low quartz (silicon(IV) oxide) (-3% biaxial strain in the (0001) plane) was studied in DFT (PBEsol), where its energy relative to the unstrained cell equals 7.090 meV/atom and its mean in-plane stress, positive in tension equals -2.651 GPa.
orthorhombic gold bismuth hydride AuBiH4 (space group Cmmm, no. 65) was studied in PBE+D3(BJ), where its longest distance from Bi to its first shell of neighbours equals 2.173 Å.
Within DFT (PBE), BaCaSi4 (space group P2/m) (+2% uniaxial strain along [010]) is found to have a lattice constant a of 5.182 Å, a lattice constant b of 4.083 Å, a lattice constant c of 6.820 Å, a density of 3.336 g/cm³, a mean distance to the nearest neighbour of 2.660 Å and a shortest distance from Si to its first shell of neighbours of 2.392 Å.
Within DFT (PBE), rhombohedral bismuth manganese trioxide (space group R3m, no. 160) (-3% biaxial strain in the (11-20) plane, other dimensions held) (remark: doubtful) is found to have a density of states within about 0.2 eV of the Fermi level of 0.138 states/eV per atom and a spin polarisation near the Fermi level of 80.72 %.
Within DFT (PBEsol), RuCoAl2 (space group P4/mmm) (at 9 GPa) is found to have a lowest optical phonon at the zone centre (negative if imaginary) of 196.8 cm⁻¹.
Within DFT (r2SCAN), orthorhombic tungsten molybdenum nitride WMo2N3 (space group Cmc21, no. 36) (+1.5% biaxial strain in the (001) plane, other dimensions held) is found to have a density of states within about 0.4 eV of the Fermi level of 0.461 states/eV per atom, an energy relative to the unstrained cell of 10.82 meV/atom and a mean in-plane stress, positive in tension of 11.55 GPa.
Within SCAN, rhombohedral zirconium titanium molybdenum nitride ZrTi2MoN4 (space group R3m, no. 160) (at 3 GPa) is found to have a density of states within about 0.2 eV of the Fermi level of 0.438 states/eV per atom.
Within hybrid DFT (HSE06), a nanosheet of MoS4Se2W2 is found to have a calculated smallest direct gap of 2.317 eV.
Within GFN1-xTB (tight binding), In2AsP (space group P-4m2) (-2% uniaxial strain along [001]) (remark: without LO-TO splitting) is found to have a highest zone-center phonon of 331 cm⁻¹.
In experiments on Co (Fm-3m), the Young's modulus is 199.7 GPa (β (fcc), 298 K) and the C11 is 225 GPa (298 K). In experiments on Co (P63/mmc), the shear modulus is 76.532 GPa. face-centered cubic cobalt metal was studied in DFT (PBE), where its density of states within about 0.2 eV of the Fermi level equals 1.192 states/eV per atom, its mean Fermi velocity equals 3.672 10⁵ m/s, its spin polarisation near the Fermi level equals -74.48 %, its shear modulus (Hill average) equals 101.5 GPa, its Young's modulus (Hill average) equals 263.0 GPa and its elastic constant C11 equals 292.7 GPa.
hexagonal Mo-Mn-Pt compound Mo3Mn3Pt2 (space group P-6m2, no. 187) (+2.4% uniaxial strain along [1-100], other dimensions held) was studied in DFT (PBEsol), where its mean distance to the nearest neighbour equals 2.570 Å, its shortest distance from Mo to its first shell of neighbours equals 2.568 Å and its longest distance from Mo to its first shell of neighbours equals 2.938 Å.
Within DFT (PBE), rhombohedral europium manganese oxide EuMnO2 (space group R-3m, no. 166) (remark: not the ground state) is found to have a magnetic moment of 2.9 μB per atom.
Experimentally, HfSi2 (Cmcm) has a volume of 16.23 Å³/atom (diffraction). C49 hafnium disilicide (space group Cmcm, no. 63) was studied in DFT (PBEsol), where its volume equals 16 Å³ per atom.
Within LDA (VWN), ReSSe (space group R3m) is found to have a density of states within about 0.2 eV of the Fermi level of 0.676 states/eV per atom and a mean Fermi velocity of 3.606 10⁵ m/s.
α-beryllium monoxide (-1% biaxial strain in the (0001) plane) was studied in DFT (PBEsol), where its strain normal to the (0001) plane equals 0.371 %.
Within DFT (PBE), orthorhombic Pd-Pt-Ni compound PdPt2Ni9 (space group Cmmm, no. 65) is found to have a volume of 12 Å³ per atom.
trigonal Hf2S3Se3Zr (space group P3m1, no. 156) (+1.5% biaxial strain in the (0001) plane) was studied in rev-vdW-DF2, where its hole mass (harmonic mean over directions) equals 0.258 m_e, its energy relative to the unstrained cell equals 4.612 meV/atom and its mean in-plane stress, positive in tension equals 2.127 GPa.
Experimentally, unstrained AlRu (Pm-3m) has a shear modulus of 106 GPa (polycrystal, experimental column of Table 8). Experimentally, unstrained AlRu (B2, Pm-3m) has a Young's modulus of 267 GPa. B2 AlRu (space group Pm-3m) (on the lattice of TiRu) was studied in DFT (PBE), where its density of states within about 0.2 eV of the Fermi level equals 0.912 states/eV per atom, its mean Fermi velocity equals 4.942 10⁵ m/s, its shear modulus (Hill average) equals 83.36 GPa, its Young's modulus (Hill average) equals 210.0 GPa, its elastic constant C11 equals 236.3 GPa and its elastic constant C12 equals 100.0 GPa.
orthorhombic BiInS2Te (space group Imm2, no. 44) (at 4 GPa) was studied in r2SCAN+D4, where its calculated smallest direct gap equals 0.775 eV.
tetragonal iron cobalt gallium carbide Fe3Co3Ga2C (space group P4mm, no. 99) (-0.5% biaxial strain in the (001) plane) was studied in PET-OMat-S (machine-learned potential), where its volume equals 11 Å³ per atom.
Within DFT (r2SCAN), monoclinic lanthanum lutetium tantalum oxide LaLuTa2O8 (space group P2, no. 3) is found to have an electron effective mass of 1.88 electron masses.
As measured, unstrained ZnSiO3 (C2/c) has a volume of 11.05 Å³/atom (diffraction). rhombohedral zinc metasilicate (space group R32, no. 155) (+2.4% uniaxial strain along [0001]) was studied in DFT-LDA, where its volume equals 9 Å³ per atom.
tetragonal zirconium vanadium nitride ZrVN2 (space group P4/mmm, no. 123) (+1.5% uniaxial strain along [110]) was studied in DFT (PBEsol), where its mean transverse strain equals -0.242 %.
Within PET-OMat-S+D3(BJ) (machine-learned potential), tetragonal ordered CdSe0.2Te0.8 (space group I-4, no. 82) is found to have an elastic constant C44 of 18.16 GPa.